First-principles data

Compound; Space group; Case; Method; Remark; Result; lab value
Li5Mg; P-62m, no. 189; -; SevenNet-0 (machine-learned potential); -; cell volume per atom 19.9 Å3/atom; -
double perovskite Ba2ScTaO6; Fm-3m; -; GW (G₀W₀@HSE06); -; calculated bandgap 5.29 eV; band gap 4.66 eV (powder, diffuse reflectance)
AlPtW6; Pm-3, no. 200; -; optPBE-vdW; -; calculated bandgap 0.00 eV; -
CuLuO2; R-3m, no. 166; -; LDA; -; ΔHf -2.64 eV per atom; -
Ag4Au3; Immm, no. 71; -; r²SCAN; -; lowest zone-center optical phonon frequency (negative if imaginary) 34.69 1/cm; -
AgO2Sr; C2/m, no. 12; uniaxially strained by -1.2% along [001]; PBEsol; -; lowest zone-center optical phonon frequency (negative if imaginary) 61.89 1/cm; -
Au2BaSn2; I4/mmm, no. 139; keeping the BaAu2Ga2 lattice; PBEsol; -; lowest zone-center optical phonon frequency (negative if imaginary) 49.06 1/cm; -
Mg5S4Se; I4/mmm, no. 139; -; LDA; doubtful; average electron effective mass 0.33 m0; -
Bi2O6TiZn; R3, no. 146; -; PBEsol; -; ΔHf -1.86 eV per atom; -
Ca3Cu2P4Zn2; P-3m1, no. 164; -; HSE06; -; calculated bandgap 0.77 eV; -
Ti3Ir2NiGa3; P-62m; -; r²SCAN; -; cell volume per atom 14.5 Å3/atom; -
SrSnS2; P4/mmm; -; PBEsol; -; cell volume per atom 25.2 Å3/atom; -
BaBiMg2Sb; P3m1, no. 156; -; PET-OMAD-S (machine-learned potential); without LO-TO splitting; highest-frequency Γ mode without LO–TO splitting 225 1/cm; -
As2Ga5P2Sb; R3m, no. 160; -; PET-OMat-S+D3(BJ) (machine-learned potential); without LO-TO splitting; highest-frequency Γ mode without LO–TO splitting 359 1/cm; -
O4PtTi; I41md, no. 109; -; DD-RSH-CAM; -; calculated bandgap 3.00 eV; -
HIOSr; P63mc, no. 186; biaxial ε∥ = -1%, (0001) plane; N12-SX; -; calculated minimum direct band gap 4.664 eV; -
CuPt; Pm-3m, no. 221; -; r²SCAN; -; "cell parameter a 2.992 Å; density 16.04 g/cm³; mean nearest-neighbour distance 2.591 Å"; CuPt (rhombohedral mineral, R-3m): density 15.63 g/cm³ (calculated from X-ray cell)
B2HfPbS6; R-3, no. 148; -; PBEsol; without LO-TO splitting; highest-frequency Γ mode without LO–TO splitting 821 1/cm; -
ZnSnO3 (zinc metastannate); Pnma, no. 62; -; PBEsol; -; cell volume per atom 11.0 Å3/atom; -
Co2Ir; P-6m2, no. 187; -; r²SCAN; not the ground state; magnetic moment 1.44 μB per atom; -
I6KLaTl2; R3, no. 146; -; PBEsol; -; ΔHf -1.30 eV per atom; -
RuSi2Ti2; Immm, no. 71; biaxial ε∥ = +1.6%, (001) plane; LDA; -; "density of states within about 0.2 eV of the Fermi energy 0.720 states/eV per atom; strain energy per atom 9.720 meV atom⁻¹; avg. in-plane stress (+ = tension) 6.919 GPa"; -
Ca3Ga2Pb6Sr; R3m, no. 160; keeping the SrCa3Mg6Ga2 lattice; r²SCAN; -; lowest zone-center optical phonon frequency (negative if imaginary) -40.03 1/cm; -
Al4As3Sb; Pmm2, no. 25; biaxial ε∥ = +0.5%, (001) plane; MS1; -; calculated minimum direct band gap 1.333 eV; -